{"formula": "zinc-blende CdTe", "experiment": "electron mass = 0.1 m_e (298 K)", "xc": "GGA-PBE", "average electron effective mass [m_0]": 0.05}
{"formula": "monoclinic In1 N3 Si1 Zn1", "sg": "Cc, no. 9", "case": "(001) plane strained biaxially by -1.2%", "xc": "r²SCAN", "average electron effective mass [m_0]": 0.25}
{"formula": "Tl6ClBr5", "sg": "C2/m", "xc": "GGA-PBEsol", "remark": "doubtful", "average electron effective mass [m_0]": 0.19}
{"formula": "monoclinic Cr1 Mo1 O6", "sg": "P2_1/m, no. 11", "xc": "rev-vdW-DF2", "average electron effective mass [m_0]": 1.62}
{"formula": "YLu2ScO6", "sg": "R3", "case": "+1% biaxial strain in the (11-20) plane", "xc": "GGA-PBEsol", "average electron effective mass [m_0]": 0.50}
{"formula": "tetragonal Al1 In1 N2", "sg": "P-4m2, no. 115", "xc": "revTPSS", "average electron effective mass [m_0]": 0.14}
{"formula": "tetragonal Hf1 O4 Ti1", "sg": "I-4m2, no. 119", "xc": "rSCAN", "average electron effective mass [m_0]": 0.87}
{"formula": "monoclinic O4 Ru1", "sg": "C2/c, no. 15", "case": "(100) plane strained biaxially by -0.75%", "xc": "r2SCAN+D3(BJ)", "average electron effective mass [m_0]": 2.33}
{"formula": "monoclinic O1 S5 Y4", "sg": "Cm, no. 8", "xc": "GGA-PBEsol", "average electron effective mass [m_0]": 0.56}
{"formula": "PbSbS2Br", "sg": "C2/m", "case": "-1% uniaxial strain along [100]", "xc": "GGA-PBEsol", "average electron effective mass [m_0]": 0.31}
{"formula": "orthorhombic B4 N3 P1", "sg": "Imm2, no. 44", "xc": "PBE+D3(BJ)", "average electron effective mass [m_0]": 0.34}
{"formula": "monoclinic K2 Se5 Sn2", "sg": "C2/c, no. 15", "case": "external pressure of 1.5 GPa", "xc": "LDA", "average electron effective mass [m_0]": 0.39}
{"formula": "hexagonal Hf1 S2", "sg": "P6_3mc, no. 186", "xc": "LDA", "average electron effective mass [m_0]": 0.59}
{"formula": "BaSrTi2O6", "sg": "P4/mmm", "case": "-1% biaxial strain in the (110) plane", "xc": "GLLB-SC", "average electron effective mass [m_0]": 0.75}
{"formula": "tetragonal Pb5 S2 Se2 Te1", "sg": "I-4m2, no. 119", "xc": "GGA-PBEsol", "remark": "doubtful: the cell's symmetry or starting geometry may have kept it from a lower structure", "average electron effective mass [m_0]": 0.56}
{"formula": "monoclinic Al1 As4 Ga3 In1 P1", "sg": "Cm, no. 8", "xc": "GGA-PBEsol", "average electron effective mass [m_0]": 0.05}
{"formula": "monoclinic N4 Si2 Zr1", "sg": "P2_1/m, no. 11", "xc": "GGA-PBEsol", "remark": "doubtful", "average electron effective mass [m_0]": 1.57}
{"formula": "In2AlGaN4", "sg": "Cm", "case": "+1% biaxial strain in the (100) plane", "xc": "MS2", "average electron effective mass [m_0]": 0.11}
{"formula": "Pb3SnTi2O9", "sg": "Cmmm", "xc": "GGA-PBEsol", "remark": "doubtful", "average electron effective mass [m_0]": 1.17}
{"formula": "monoclinic O5 Ta1 V1", "sg": "P2/m, no. 10", "case": "under biaxial strain of +3% in the (001) plane, other dimensions fixed", "xc": "GGA-PBE", "remark": "doubtful", "average electron effective mass [m_0]": 1.32}
{"formula": "rhombohedral Mg1 O3 Ti1", "sg": "R-3, no. 148", "case": "in the MgSnO3 lattice", "xc": "r²SCAN", "remark": "doubtful", "average electron effective mass [m_0]": 3.62}
{"formula": "orthorhombic Bi1 Cl2 Cu1 S1", "sg": "Cmcm, no. 63", "case": "+2% [100] uniaxial strain", "xc": "LDA", "average electron effective mass [m_0]": 0.36}
{"formula": "AgBr", "sg": "Fm-3m", "case": "on the lattice of AgCl", "experiment": "unstrained AgBr (Fm-3m): electron mass = 0.29 m_e", "xc": "GLLB-SC", "average electron effective mass [m_0]": 0.20}
{"formula": "cubic NaTaO3", "sg": "Pm-3m", "case": "+4.5% shear strain between [110] and [001]", "xc": "vdW-DF-C09", "average electron effective mass [m_0]": 0.42}
{"formula": "cubic PbTiO3", "xc": "r²SCAN", "remark": "doubtful", "average electron effective mass [m_0]": 0.72}
{"formula": "cubic SrTiO3", "sg": "Pm-3m", "case": "at 6 GPa", "experiment": "SrTiO3 (Pm-3m): electron mass = 1.5 mₑ (a cyclotron mass, at a low temperature, by quantum oscillations, on electron-doped single crystals)", "xc": "LDA", "average electron effective mass [m_0]": 0.52}
{"formula": "monoclinic Ba2 La1 Nb1 O6", "sg": "C2/m, no. 12", "case": "(001) plane strained biaxially by -1.2%", "xc": "PW91", "average electron effective mass [m_0]": 0.80}
{"formula": "trigonal As1 Ga2 P1", "sg": "P3m1, no. 156", "case": "(0001) plane strained biaxially by +4.5%", "xc": "r²SCAN", "average electron effective mass [m_0]": 0.14}
{"formula": "Al4P2AsSb", "sg": "Cm", "case": "on the lattice of Ga4P2AsSb", "xc": "GGA-PBE", "remark": "doubtful", "average electron effective mass [m_0]": 0.34}
{"formula": "hexagonal Na2 S1", "sg": "P6_3/mmc, no. 194", "case": "external pressure of 2 GPa", "xc": "WC", "average electron effective mass [m_0]": 0.24}
{"formula": "CsPbI3", "sg": "Pm-3m", "case": "on the lattice of CsPbBr3", "xc": "GGA-PBEsol", "average electron effective mass [m_0]": 0.07}
{"formula": "zinc-blende AlP", "sg": "F-43m", "xc": "LDA", "average electron effective mass [m_0]": 0.31}